DFT results

Crystal & Symmetry & Case & measured & Theory & Mean atomic volume [Å^3/atom] \\
\hline
rhombohedral Si1 Ti5 & R32 & - & - & HSE06 & 16 \\
orthorhombic Bi1 In1 S5 Sr2 & Cmc2$_{1}$ & - & - & SG4 & 24 \\
monoclinic Ge2 S1 Te1 & Cm & biaxially strained by -1% in the (001) plane & - & WC & 22 \\
cubic Ag2 Ca1 In1 & Fm$\bar{3}$m & P = 3 GPa & - & HSE06 & 21 \\
trigonal Co1 Ni1 P4 W2 & P$\bar{3}$m1 & - & - & PBEsol & 13 \\
trigonal Ba1 Cd1 Cu2 P2 & P$\bar{3}$m1 & - & - & PET-OMat-S (machine-learned potential) & 20 \\
V4WRu & Cmmm & - & - & HSE06 & 13 \\
orthorhombic Co1 Pd3 Si8 & Cmmm & - & - & optB86b-vdW & 15 \\
monoclinic Ag1 S1 Se1 Y1 & Cm & - & - & HSE06 & 25 \\
Cu2TlAlS3Se & P1 & - & - & PBEsol & 21 \\
cubic stannous oxide (SnO) & P2$_{1}$3 & - & SnO (P4/nmm): volume = 17.48 Å³/atom (diffraction) & PET-OMat-S (machine-learned potential) & 19 \\
tetragonal Ca1 Mg2 Zn3 & P4/mmm & - & - & LDA & 19 \\